PBEsol gives monoclinic In4Sn (C2/m) (-1.5% biaxial strain in the (001) plane) (remark: doubtful) a strain energy of 4.031 meV atom⁻¹.

r2SCAN gives ScInN2 (P-4m2) an E_form of -0.99 eV per atom.

r2SCAN predicts that Cd4HgSTe4 (R3m) (remark: without LO-TO splitting) has a maximum zone-center phonon frequency (no LO-TO splitting) of 265 cm^-1.

M06-SX gives orthorhombic MgHgZnSe3 (Pmm2) a theoretical min. direct gap of 1.638 eV.

vdW-DF2 gives rhombohedral BaSrPdGa (R3m) (at 2 GPa) a DOS within ~0.2 eV of E_F of 1.074 states/eV per atom and a mean Fermi speed of 2.967 10⁵ m/s.

r2SCAN+rVV10+SOC gives tetragonal ordered ZnS0.25Se0.75 (I-42m) (+2% uniaxial strain along [001]) a strain energy of 1.437 meV atom⁻¹ and a longitudinal stress in uniaxial tension (+) or compression (−) of 1.091 GPa.

r2SCAN predicts that tetragonal MoSi2 (P4/mmm) (remark: without LO-TO splitting) has a maximum zone-center phonon frequency (no LO-TO splitting) of 447 cm^-1. Experimentally, MoSi2 (I4/mmm) has a highest zone-centre phonon of 440 cm⁻¹ (Raman scattering).

HSE06 predicts that rhombohedral KLaIn2Br6 (R3) (on the lattice of KYIn2Br6) has a theoretical energy gap of 3.94 eV.

r2SCAN gives hexagonal Ca2PdAgP2 (P-6m2) (on the lattice of Ca2PdCuP2) a ρλ along the c-axis of 16900 10⁻¹⁶ Ω m².

LDA predicts that Cd3Hg3S2Se4 (P3m1) has an E_form of -0.39 eV per atom.

HSE06 predicts that orthorhombic Sc3Co2PdAg3Zn3 (Imm2) has a net magnetization of 0.25 μB/atom.

r2SCAN predicts that hexagonal BaAgSi (P63/mmc) (on the lattice of BaCuSi) has a DOS within ~0.2 eV of E_F of 0.542 states/eV per atom, a direction-averaged Drude plasma frequency of 4.786 eV, a free-carrier plasma energy in the ab plane of 5.700 eV, an intraband plasma frequency ω_p (E ∥ c) of 1.933 eV, a (ρλ)_avg over directions of 15.13 10⁻¹⁶ Ω m² and a basal-plane ρλ of 11.15 10⁻¹⁶ Ω m².

PBEsol predicts that NbAl3 (P4/mmm) has a cell volume per atom of 16.4 Å3/atom.

HSE06 gives tetragonal ordered Mg0.2Cd0.8O (I4/m) (+2% biaxial strain in the (100) plane) a cell volume per atom of 12.6 Å3/atom.

rVV10 predicts that monoclinic Bi3SbS3Te3 (Pm) (-1.6% uniaxial strain along [010]) (remark: without LO-TO splitting) has a maximum zone-center phonon frequency (no LO-TO splitting) of 220 cm^-1.

r2SCAN predicts that CsNaZn2Sb2 (P-3m1) has a wavenumber of the lowest-lying optical phonon at the Brillouin zone centre (negative if imaginary) of 39.79 cm^-1.

r2SCAN+rVV10 gives Ti3Ru2CoAl3 (P-62m) an E_form of -0.56 eV per atom.

AM05 predicts that B-V2O5 (C2/c) has a theoretical energy gap of 1.36 eV. Experimentally, V2O5 (orthorhombic alpha-V2O5, Pmmn) has an optical gap of 2.47 eV (powder, UV-Vis absorption).

SOGGA predicts that monoclinic LaScIn2N4 (C2/m) has an electron effective mass m* of 0.20 m_e.

rSCAN gives rhombohedral CdSiN2 (R-3m) a DOS within ~0.2 eV of E_F of 0.165 states/eV per atom and a mean Fermi speed of 2.238 10⁵ m/s.

BEEF-vdW predicts that cubic IrRhIn2 (Fm-3m) has a bulk modulus K of 152 GPa.

r2SCAN+D3(BJ) gives monoclinic KHS (P21/m) (+2.4% biaxial strain in the (001) plane) a total (electronic + ionic) dielectric constant of 6.0.

HSE06 predicts that orthorhombic Ga2Al2N3P (Cmm2) (remark: doubtful) has a direction-averaged hole mass m_h (harmonic mean) of 0.516 m_e.

LDA predicts that ZrGaSe (P4/nmm) has a DOS within ~0.2 eV of E_F of 0.496 states/eV per atom.

HSE06 predicts that rhombohedral Li2TlPBr6 (R-3) (remark: without LO-TO splitting) has a maximum zone-center phonon frequency (no LO-TO splitting) of 332 cm^-1.

revTPSS gives rhombohedral Sc2LiCuO4 (R-3m) (1 + 1 superlattice) (remark: doubtful: it includes the strain energy of another functional's geometry) an E_form of -2.58 eV per atom.

PBEsol predicts that orthorhombic Cd2ZnS3 (Imm2) has a wavenumber of the lowest-lying optical phonon at the Brillouin zone centre (negative if imaginary) of 54.19 cm^-1, an average lattice thermal conductivity at 300 K of 10.91 W/mK and an isotopically pure lattice thermal conductivity κ_pure at 300 K, averaged over x, y and z of 11.49 W/mK.

GW (G0W0@r2SCAN) gives rhombohedral Mg2Zn3S4Te (R3m) (-0.75% biaxial strain in the (0001) plane) a theoretical min. direct gap of 1.655 eV.

PBEsol predicts that ScTiMn4 (F-43m) has an E_form of -0.23 eV per atom.

v2-sregTM gives tetragonal TaVTi4Ga2 (I4/mmm) a net magnetization of 0.24 μB/atom.

r2SCAN gives trigonal AuAg (P-3m1) a basal-plane ρλ of 8.012 10⁻¹⁶ Ω m² and a ρλ along the c-axis of 12.21 10⁻¹⁶ Ω m².

MACE-MPA-0 (machine-learned potential) predicts that monoclinic Ag2TlInI4 (P2/m) has an E_form of -0.50 eV per atom.